Q: What does PET-MAD-S 1.6+D3(BJ) (machine-learned potential) give for a sheet of BaPbSn2F8 (+3% biaxial strain in its plane)?
A: The strain energy per atom is 9.578 meV/atom and the average in-plane stress σ_2D (+ tensile, − compressive) is 1.756 N/m.

Q: What does r2SCAN give for LaVSe₂Te₂ (space group P-6m2, hexagonal)?
A: The density of states N(E) averaged over approximately E_F ± 0.2 eV is 0.441 states/eV per atom, the spin polarisation in the vicinity of the Fermi level is 86.56 % and the maximum atom-resolved spin moment is 2.109 μ_B.

Task: estimate the r2SCAN+D3(BJ)-ATM+SOC result for a sheet of CaHI (on the lattice of CaHBr).
Answer: conduction-band effective mass 0.46 m0

Task: estimate the PBE result for Pb₂HfSnO₆ (space group Pmm2, orthorhombic).
Answer: reciprocal of the direction-averaged inverse hole effective mass 0.691 m0

Q: What does GLLB-SC give for SnOS (space group P2₁3, cubic)?
A: The computed E_g^dir is 1.316 eV.

When unstrained Ga2O3 (C2/m) is measured, the volume is 10.44 Å³/atom (273 K, diffraction).
Task: estimate the MACE-MPA-0 (machine-learned potential) result for beta-Ga2O3 (space group C2/m) (-0.75% biaxial strain in the (010) plane).
Answer: mean atomic volume 10.8 Å³ per atom

When PdGe (Pnma) is measured, the volume is 15.75 Å³/atom (diffraction).
Q: What does PET-OMat-S (machine-learned potential) give for MnP-type PdGe (space group Pnma, orthorhombic)?
A: The mean atomic volume is 16.6 Å³ per atom.

Q: What does optB88-vdW give for CaPb₂Sn₃O₉ (space group P4mm, tetragonal) (remark: doubtful)?
A: The reciprocal of the direction-averaged inverse hole effective mass is 1.701 m0.

Task: estimate the PBE+D3(BJ) result for Bi3SbTe6 (space group R3m) (-1% biaxial strain in the (001) plane).
Answer: lattice parameter c 61.03 angstrom, ρ 7.675 g/cm^3, ⟨d_NN⟩ 3.074 angstrom, d_min(Sb–first shell) 3.009 angstrom, longest center-to-vertex distance in the Sb coordination polyhedron 3.154 angstrom and relative change in the (001) interplanar spacing 1.112 %

Q: What does PW91 give for Mn2Pt2GaBi (space group R3m) (spins ferromagnetic)?
A: The density of states N(E) averaged over approximately E_F ± 0.4 eV is 0.606 states/eV per atom, the spin polarisation in the vicinity of the Fermi level is -11.56 % and the maximum atom-resolved spin moment is 3.801 μ_B.

Experimentally, RuO2 (P42/mnm) has a volume of 10.46 Å³/atom (diffraction).
Q: What does GFN1-xTB (tight binding) give for RuO₂ (space group Fm-3m, cubic)?
A: The mean atomic volume is 10.0 Å³ per atom.

Measurements on unstrained In2O3 (corundum type, R-3c) find a band gap of 3.0 eV (approximate).
Task: estimate the HSE06@PBE result for corundum-type In₂O₃ ((0001) in-plane biaxial strain of -2%).
Answer: computed E_g 2.50 eV